Computed values

Li2C2 (lithium carbide) [Immm] | DFT-HSE06 | theoretical minimum direct band gap: 4.72 eV
HgScIO6 [P-31c] | DFT-HSE06 | theoretical minimum direct band gap: 2.82 eV | bandgap calculated with spin–orbit coupling (SOC): 2.57 eV
Cd2Ge2AsP3 [C2] | DFT-HSE06 | theoretical minimum direct band gap: 1.35 eV | bandgap calculated with spin–orbit coupling (SOC): 1.33 eV
KNaSr2Ti2Ta2N8 [P4mm] | DFT-HSE06 | theoretical minimum direct band gap: 1.32 eV
LiBe2InSe4 [I-4] | DFT-HSE06 | theoretical minimum direct band gap: 2.75 eV | density: 4.52 g/cm³ | decomposition energy (negative if stable): 31 meV/atom
BaBAsO5 [P3121] | DFT-HSE06 | theoretical minimum direct band gap: 5.88 eV | density: 4.56 g/cm³ | decomposition energy (negative if stable): -24 meV/atom
Na3AsTe3 [P213] | DFT-HSE06 | theoretical minimum direct band gap: 2.02 eV
CaGa2O4 (calcium gallate) [P21/m] | DFT-HSE06 | theoretical minimum direct band gap: 5.22 eV | bandgap calculated with spin–orbit coupling (SOC): 5.22 eV
Th5N4H8 [R-3m] | DFT-HSE06 | theoretical minimum direct band gap: 0.49 eV | bandgap calculated with spin–orbit coupling (SOC): 0.32 eV
In2AlSb3 [Cmc21] | r2SCAN+rVV10 | theoretical minimum direct band gap: 0.76 eV
Cs6W2O9 [Fm-3m] | r2SCANh | theoretical minimum direct band gap: 2.83 eV | density: 4.77 g/cm³ | decomposition energy (negative if stable): 49 meV/atom
BiCu3S3 [P212121] | DFT-HSE06 | theoretical minimum direct band gap: 1.59 eV [lab value: BiCu3S3 (P212121): smallest direct gap = 1.18 eV (film, 80 K, optical absorption onset)]